Simulation summary

| compound | symmetry | theory | formation energy per atom [eV per atom] | measured |
|---|---|---|---|---|
| Ga₂Zr₃ | P4/mbm | DFT-r2SCAN | -0.62 | - |
| BiPb₆Ba | Fm3̄m | r2SCAN+rVV10 | -0.16 | - |
| ZnReO3F3 | Pmn21 | r2SCAN+rVV10 | -2.15 | - |
| Co₂ScP₂ | P3̄m1 | DFT-r2SCAN | -0.93 | - |
| Co₃Ti₂Si | P6₃/mmc | DFT-r2SCAN | -0.50 | - |
| Sc3Zr2ZnSb3 | P63/mcm | r2SCAN+rVV10 | -0.86 | - |
| AuTlS₂ | Pnnm | DFT-HSE06 | -0.18 | - |
| ZnMnB₂O₆ | R3̄ | r2SCAN+rVV10 | -2.27 | - |
| Li2AgAs | F-43m | r2SCAN+rVV10 | -0.51 | - |
| AlSe | R3m | r2SCAN+rVV10 | -0.82 | - |
| Lu3TaO7 | C2221 | DFT-r2SCAN | -3.66 | - |
| MgGeN₂ | I4̄2d | DFT-r2SCAN | -0.71 | - |
| W₃CaN₆ | P6₃/mcm | DFT-r2SCAN | -0.43 | - |
| Cu₂Si₂O₅ | P2/c | DFT-HSE06 | -2.08 | - |
| Pt₃W | Pmmn | DFT-r2SCAN | -0.29 | - |
| PbTi₂O | Cmcm | DFT-r2SCAN | -1.29 | - |
| Hf2Os3Al2 | I4/mmm | DFT-r2SCAN | -0.74 | - |
| AlLa₃Sb₅ | P6₃/mcm | r2SCAN+rVV10 | -0.96 | - |
| Y₂C₂Sb | C2/m | r2SCAN+rVV10 | -0.71 | - |
| Zr₂HSe | P4/nmm | r2SCAN+rVV10 | -0.98 | - |
| pseudobrookite-type Ti₂MgO₅ | - | DFT-r2SCAN | -3.27 | formation enthalpy -2509 kJ/mol, or -3.251 eV/atom (298 K, NIST-JANAF thermochemical tables) |
| NiHf(BO3)2 | C2/c | r2SCAN+U | -2.73 | - |
| HgCd2ZnO4 | P3m1 | DFT-r2SCAN | -1.07 | - |
| Nb5Ge3B | P63/mcm | DFT-r2SCAN | -0.63 | - |
| YCu2ScTeSe3 | P3m1 | DFT-HSE06 | -1.27 | - |
| Ga₃In₃As₂Se₆ | P2 | r2SCAN+rVV10 | -0.58 | - |
| TcSc₃Ba₄O₁₂ | Cmmm | DFT-r2SCAN | -3.10 | - |
| Ti₂Au₂AgLiO₆ | Ama2 | DFT-r2SCAN | -2.03 | - |
| ScBO | P-3m1 | r2SCAN+rVV10 | -2.15 | - |
| 2H beta-GaSe | - | HSE06+D3 | -0.67 | GaSe (phase not stated): formation enthalpy -35 kcal/mol (298 K, combustion calorimetry) |
| Ta₂Hf₃ScPbSb₃S₁₈ | P321 | DFT-r2SCAN | -1.14 | - |
| PbO₂ | Pbcn | DFT-r2SCAN | -0.96 | PbO2 (P42/mnm): formation enthalpy -274.6 kJ/mol (298 K) |